We ran BLYP on LiMnAs (P4/nmm) (remark: doubtful: the gap is so narrow that the bands may be crossed or inverted) and found that its theoretical energy gap is 0.13 eV.
When MnSiO4 (Cmmm) is calculated with PBE (remark: not the ground state), the ΔH_f is -2.13 eV atom⁻¹.
We ran r²SCAN on ordered Sn0.5Ge0.5 (I-4m2) (remark: without LO-TO splitting) and found that its top zone-centre optical mode is 242 cm^-1.
When FeNiB2 (Amm2) is calculated with PBEsol, the lattice parameter along the a axis is 2.990 angstrom, the b-axis lattice constant is 2.855 angstrom, the cell parameter along the c axis is 7.272 angstrom, the density is 7.283 g/cm3, the ⟨d_NN⟩ is 1.951 angstrom and the shortest Fe nearest-neighbour distance is 2.090 angstrom.
When TiWO5 (Amm2) (under biaxial strain of +1.2% in the (001) plane) is calculated with PBE, the theoretical energy gap is 0.00 eV.
When NbVO5 (Cm) (+1.6% biaxial strain in the (001) plane) is calculated with PBEsol, the average volume per atom is 13.2 Å³ per atom.
We ran HSE06 on wurtzite GeC (P63mc) and found that its theoretical minimum vertical band gap is 3.997 eV.
We ran PBEsol on ordered Sn0.5Si1.5GeC (Pm) and found that its average volume per atom is 15.5 Å³ per atom.
We ran PBEsol on Ti3Al (P63/mmc) (+1.2% shear strain between [0001] and [1-100]) (remark: without LO-TO splitting) and found that its top zone-centre optical mode is 323 cm^-1.
When TaReS2Te2 (P-6m2) is calculated with r2SCAN+D3(BJ)-ATM+SOC, the N(E) within ~0.2 eV of E_F is 0.901 states/eV per atom.
We ran r²SCAN on HfZr3Se8 (Amm2) and found that its directional harmonic mean hole mass ⟨1/m_h*⟩⁻¹ is 0.316 mₑ.
When CrB-type nickel monoboride is calculated with r2SCAN+rVV10, the N(E) within ~0.2 eV of E_F is 0.262 states/eV per atom and the average electron speed at the Fermi level is 5.138 10⁵ m/s.
We ran PBE on ordered Hf0.5Zr0.5O2 (P-4m2) (under 20 GPa) and found that its average volume per atom is 10.4 Å³ per atom.
When Hf2CN (R-3m) (under biaxial strain of +3% in the (11-20) plane) is calculated with LDA, the N(E) within ~0.2 eV of E_F is 0.248 states/eV per atom and the average electron speed at the Fermi level is 8.417 10⁵ m/s.
In experiments on CaZn2Sb2 (P-3m1), the volume is 25.50 Å³/atom (diffraction). When CaZn2Sb2 (P-3m1) is calculated with PET-OMAD-S (machine-learned potential), the average volume per atom is 24.7 Å³ per atom.
When ordered WS1.25Se0.75 (Pm) (Pm chemical order, 54% hetero-pairs) is calculated with PBE+D3(BJ), the ΔH_f is -0.81 eV atom⁻¹.
When Ti2CdSi (Pmmm) (shear strain of +1.8% between the [010] and [100] directions) is calculated with r²SCAN, the N(E) within ~0.2 eV of E_F is 0.793 states/eV per atom, the average electron speed at the Fermi level is 2.579 10⁵ m/s, the strain energy per atom is 1.405 meV atom⁻¹ and the shear component of the stress tensor is 1.546 GPa.
We ran PET-OMat-S (machine-learned potential) on PtNiGeSi (P4mm) (under biaxial strain of +1.5% in the (010) plane) and found that its average volume per atom is 14.2 Å³ per atom.
We ran PBE on RhAuPb4 (I422) (under biaxial strain of +1% in the (001) plane) and found that its theoretical energy gap is 0.00 eV.
We ran PBE+U on KCrAsO4 (Pna2_1) and found that its magnetic moment per atom is 0.00 μB/atom.
When ordered Hf0.25Zr0.25Ti0.5S2 (Pm) (under biaxial strain of -3.6% in the (001) plane) is calculated with GLLB-SC, the directional harmonic mean hole mass ⟨1/m_h*⟩⁻¹ is 0.346 mₑ.
We ran PBE on a 2D sheet of ordered WS1.5Se0.5 and found that its average in-plane Young's modulus Y_2D is 136.9 N/m.
We ran MACE-MPA-0+D3(BJ) (machine-learned potential) on InAlZnO4 (R3m) and found that its ΔH_f is -2.24 eV atom⁻¹.
In the lab, unstrained FeCoPdNi (alloy, Fm-3m) shows a saturation moment per atom of 1.453 μB (50 K, isothermal magnetization). When FeCoPdNi (Pmmm) (-1.5% biaxial strain in the (100) plane) is calculated with r²SCAN, the magnetic moment per atom is 1.47 μB/atom.
We ran r²SCAN on In2GaP2As (P3m1) and found that its theoretical energy gap is 0.79 eV.
We ran rVV10 on Cd2FeClBr5 (P3m1) (under biaxial strain of -0.75% in the (0001) plane) and found that its lattice parameter along the a axis is 3.893 angstrom, its cell parameter along the c axis is 18.50 angstrom, its density is 4.892 g/cm3, its ⟨d_NN⟩ is 2.732 angstrom, its shortest Cl nearest-neighbour distance is 2.684 angstrom and its longest Cl–neighbour distance in the first coordination sphere is 2.684 angstrom.
When a 2D sheet of PbO (lead monoxide) is calculated with PBEsol, the E_vac − E_CBM is 2.09 eV.
When a 2D sheet of As2S3 (diarsenic trisulfide) (using the As2Se3 cell parameters) is calculated with PBE, the theoretical energy gap is 0.76 eV.
We ran PBE+D3 on Ag5CuSn2 (Pm) (-3.6% axial strain in the [001] direction) and found that its N(E) within ~0.2 eV of E_F is 0.270 states/eV per atom.
We ran PBE+D3(BJ) on Al4TeSe2S (P3m1) and found that its lowest zone-centre optic mode frequency (negative when imaginary) is 22.54 cm^-1.
When BiTaS2Se2 (Cm) (+1.5% axial strain in the [010] direction) is calculated with PBE+D3(BJ), the average volume per atom is 24.2 Å³ per atom.
Experimentally, Ge2Sb2Te5 (layered tetradymite-like, P-3m1) has a formation enthalpy of -96.16 kJ/mol (298 K, silver-saturated, extrapolated from 455-505 K, EMF of galvanic cells). When Ge2Sb2Te5 (GST-225) (Cm) is calculated with LDA, the ΔH_f is -0.05 eV atom⁻¹.